compound & space group & system & experiment & method & remark & result \\
\hline
KNa₂Cl₃ & Immm & - & - & DFT-LDA & - & atomic volume 23.3 Å³ per atom \\
LuPb₂AsO₆ & P4/mmm & - & - & r2SCAN meta-GGA & - & unit-cell edge length a 4.160 Å; lattice parameter c 7.810 Å; density 9.341 g/cm3; average nearest-neighbor distance 2.117 Å; distance from oxygen to the closest atom in its first coordination shell 1.706 Å; largest O–ligand distance in the first coordination shell 2.080 Å \\
Mg₃SeTe₂ & C222 & - & - & TPSS & - & calculated band gap 1.39 eV \\
SrZrSi₂ & Amm2 & -0.5% biaxial strain parallel to (001) & - & PET-OMat-S (machine-learned potential) & - & atomic volume 22.9 Å³ per atom \\
Al4PAs2Sb & I-42m & - & - & DFT (PBEsol) & without LO-TO splitting & highest optical phonon frequency at Γ 408 cm⁻¹ \\
Mo2Se3Te & P3m1 & +1.5% biaxial strain in the (0001) plane & Mo2Se3Te (alloy, P63/mmc): optical gap 1.42 eV (1 layer, photoluminescence peak) & GW (G0W0 from PBE) & doubtful & calculated band gap 0.79 eV \\
NbMo₂ReS₈ & - & two-dimensional crystal, biaxial in-plane strain ε = +1% & - & DFT (PBEsol) & - & ionization potential (IP) 5.61 eV \\
Cs₄Ge₃S₃ & Fmm2 & - & - & DFT (PBEsol) & - & formation energy from the elements -0.59 eV per atom \\
In₈WSSe₆ & P3m1 & - & - & r2SCAN+rVV10 & - & atomic volume 28.0 Å³ per atom \\
GeSnO₂ & P4mm & - & - & rVV10 & - & formation energy from the elements -1.32 eV per atom \\
gallium triiodide (GaI₃) & - & two-dimensional crystal & - & PET-OMAD-S (machine-learned potential) & without LO-TO splitting & highest optical phonon frequency at Γ 206 cm⁻¹ \\
W₃VGeSi₇ & Imm2 & - & - & SevenNet-0 (machine-learned potential) & - & lowest optical-branch frequency at the BZ center (negative for an imaginary mode) 75.15 cm⁻¹ \\